First-principles data

Within PBEsol, Be3Hg2SSe4 (No. 160) (remark: without LO-TO splitting) is found to have a top optical phonon of 608 cm⁻¹. Cu2ZnSiS2Se2 (No. 42) (-2% isotropic strain within the (001) plane) was studied in PBEsol (remark: without LO-TO splitting), where its top optical phonon equals 466 cm⁻¹. Within r2SCAN, SnSi4Ge2C (No. 6) (-1% isotropic strain within the (001) plane) (remark: without LO-TO splitting) is found to have a top optical phonon of 753 cm⁻¹. Within PET-OMat-S (machine-learned potential), In2Ga2AlN5 (I-4m2) (remark: without LO-TO splitting) is found to have a top optical phonon of 678 cm⁻¹. Within PBEsol, YCu2Al3 (P6/mmm) (+1.5% shear strain between [0001] and [11-20]) (remark: without LO-TO splitting) is found to have a top optical phonon of 472 cm⁻¹. Within rev-vdW-DF2, Rb3AuI2 (I4/mmm) (remark: without LO-TO splitting) is found to have a top optical phonon of 89 cm⁻¹. molybdenum dioxide (No. 160) was studied in r2SCAN+D3(BJ) (remark: without LO-TO splitting), where its top optical phonon equals 734 cm⁻¹. Experiment gives MoO2 (monoclinic, P21/c) a highest zone-centre phonon of 740 cm⁻¹ (film, Raman spectroscopy). Within PBEsol, YGaF6 (Fm-3m) (-2% biaxial strain in the (001) plane) (remark: without LO-TO splitting) is found to have a top optical phonon of 684 cm⁻¹. Within r2SCAN, ilmenite-type ZnSiO3 (R-3) (remark: without LO-TO splitting) is found to have a top optical phonon of 794 cm⁻¹. Within r2SCAN, GaAlN2 (P4/nmm) (at 8 GPa) (remark: without LO-TO splitting) is found to have a top optical phonon of 777 cm⁻¹. Within rVV10, magnesium metagermanate (No. 11) (+1.2% isotropic strain within the (001) plane) (remark: without LO-TO splitting) is found to have a top optical phonon of 801 cm⁻¹. As measured, unstrained MgGeO3 (R-3) has a highest zone-centre phonon of 722 cm⁻¹ (powder, Raman and infrared spectroscopy). Within r2SCAN, CaMg5P4 (No. 164) (remark: without LO-TO splitting) is found to have a top optical phonon of 357 cm⁻¹. Within SevenNet-l3i5 (machine-learned potential), hafnon (hafnium silicate) (uniaxial [001] strain of +0.5%) (remark: without LO-TO splitting) is found to have a top optical phonon of 961 cm⁻¹. Experiment gives unstrained HfSiO4 (I41/amd) a highest zone-centre phonon of 1022 cm⁻¹ (powder, Raman spectroscopy). Within PBEsol, SrAgZn2Sn (No. 44) (remark: without LO-TO splitting) is found to have a top optical phonon of 188 cm⁻¹. Within PBEsol, CoPd8 (No. 139) (remark: without LO-TO splitting) is found to have a top optical phonon of 216 cm⁻¹. CaZn2As2 (No. 164) (in the unit cell of CaCd2As2) was studied in LDA (remark: without LO-TO splitting), where its top optical phonon equals 185 cm⁻¹. Within PET-OMat-S (machine-learned potential), Zr5Ta (P-62m) (on the lattice of Ti5Ta) (remark: without LO-TO splitting) is found to have a top optical phonon of 263 cm⁻¹. LiTi2Ir3 (No. 123) was studied in HISS (remark: without LO-TO splitting), where its top optical phonon equals 577 cm⁻¹. Within PBEsol, Cd3In3P3Se2S (No. 8) (P = 0.5 GPa) (remark: without LO-TO splitting) is found to have a top optical phonon of 343 cm⁻¹. TiNiIrAl (No. 216) (P = 8 GPa) was studied in SevenNet-l3i5 (machine-learned potential) (remark: without LO-TO splitting), where its top optical phonon equals 277 cm⁻¹. Within r2SCAN, Sr2CdO2ClBr (I4mm) (on the lattice of Sr2ZnO2ClBr) (remark: without LO-TO splitting) is found to have a top optical phonon of 772 cm⁻¹. Within PBEsol, HfTi2Hg3 (No. 123) (remark: without LO-TO splitting) is found to have a top optical phonon of 200 cm⁻¹. HgZn3SeTe3 (No. 160) (P = 3 GPa) was studied in Stillinger-Weber (force field) (remark: without LO-TO splitting), where its top optical phonon equals 316 cm⁻¹. Within PET-OMat-S (machine-learned potential), ZrPt2Ge3 (No. 6) (remark: doubtful: it relaxed to a cell whose proportions differ from the given one's by over 8%; without LO-TO splitting) is found to have a top optical phonon of 217 cm⁻¹. CaZrHf2O7 (No. 5) (-1% isotropic strain within the (001) plane) was studied in r2SCAN (remark: without LO-TO splitting), where its top optical phonon equals 859 cm⁻¹. ZnNbF6 (No. 149) (+2.4% isotropic strain within the (0001) plane) was studied in PET-OMAD-S (machine-learned potential) (remark: without LO-TO splitting), where its top optical phonon equals 591 cm⁻¹. Within PBEsol, SrBO3 (No. 1) (in the unit cell of BaBO3) (remark: without LO-TO splitting) is found to have a top optical phonon of 1387 cm⁻¹. ordered Ga0.5Al0.5Te (No. 187) was studied in vdW-DF2 (remark: without LO-TO splitting), where its top optical phonon equals 402 cm⁻¹. Within PBEsol, Ba3BeN2O (No. 123) (remark: without LO-TO splitting) is found to have a top optical phonon of 1183 cm⁻¹. Within PET-OMat-S (machine-learned potential), RuNi2Ag (No. 166) (remark: without LO-TO splitting) is found to have a top optical phonon of 254 cm⁻¹. Within PBEsol, FeCo3Cu2 (P2/m) (remark: without LO-TO splitting) is found to have a top optical phonon of 291 cm⁻¹. LaYMo2N6 (No. 6) (under uniaxial strain of +2.4% in the [001] direction, other dimensions fixed) was studied in PBEsol (remark: without LO-TO splitting), where its top optical phonon equals 922 cm⁻¹.